First-principles data

## CaZn3O4 [Amm2]
PW91 results
remark: doubtful: it includes the strain energy of another functional's geometry
formation energy: -1.8 eV per atom

## Zr2NbN3 [P-3m1], with the lattice vectors of Ti2NbN3
PBE results
density of states within about 0.2 eV of the Fermi level: 0.309 states/eV per atom

## GeSi5 [P3m1], +2% biaxial strain in the (0001) plane
GFN1-xTB (tight binding) results
volume: 23 Å³ per atom

## CdIn2SnO6 [P-6m2]
PBE+D3(BJ) results
density: 6.552 g/cm³
mean distance to the nearest neighbour: 2.092 Å
lattice constant a: 3.589 Å
lattice constant c: 12.65 Å
mean distance from the Sn site to its 2 nearest neighbours: 1.998 Å

## MgCdSe2 [I-42d]
LDA results
formation energy: -0.9 eV per atom

## GaAl2BN4 [Pm], under 12 GPa
PBE results
lattice constant a: 4.777 Å
lattice constant b: 2.959 Å
lattice constant c: 5.194 Å
density: 4.309 g/cm³
mean distance to the nearest neighbour: 1.722 Å
shortest distance from N to its first shell of neighbours: 1.548 Å

## VSi6C7 [R3m]
PBE results
lattice constant a: 3.105 Å
lattice constant c: 53.85 Å

## BaTaO3 [P4/mmm], at 4 GPa
r2SCAN results
calculated band gap: 0.0 eV

## SnGe2N4 [R3m]
PET-MAD-S 1.6 (machine-learned potential) results
shear modulus (Hill average): 128.9 GPa
Young's modulus (Hill average): 321.3 GPa
elastic constant C11: 407.2 GPa
elastic constant C12: 127.6 GPa
elastic constant C13: 93.79 GPa
elastic constant C33: 458.3 GPa

## RuCo5 [P2/m], +0.5% uniaxial strain along [010]
PBE results
longest distance from Co to its first shell of neighbours: 2.573 Å
mean transverse strain: -0.152 %

## CuInSn [P3m1]
PBE results
density of states within about 0.2 eV of the Fermi level: 0.358 states/eV per atom
mean Fermi velocity: 10.60 10⁵ m/s

## SnO2 [C2/c]
PBEsol results
remark: doubtful
mean electronic relative permittivity: 4.067
long-wavelength refractive index (mean over directions): 2.017
measured: SnO2 (rutile, P42/mnm): electronic permittivity 3.9, refractive index 2 (approximate)

## Y4Al4Ge3Si [Amm2], (001)-plane biaxial strain: +3%, cell clamped out of plane
LDA results
density of states within about 0.4 eV of the Fermi level: 0.315 states/eV per atom
energy relative to the unstrained cell: 22.38 meV/atom
mean in-plane stress, positive in tension: 5.792 GPa

## Sn4S5Se3, sheet
LDA results
remark: doubtful
ionization potential: 6.3 eV

## FeCoPd2 [Fm-3m], on the lattice of FeCoNi2
PBEsol results
mean distance to the nearest neighbour: 2.409 Å
mean distance from the Pd site to its 8 nearest neighbours: 2.409 Å

## fluorite-type LaH2 [Fm-3m]
PBEsol results
volume: 15 Å³ per atom
measured: volume 15.17 Å³/atom (diffraction)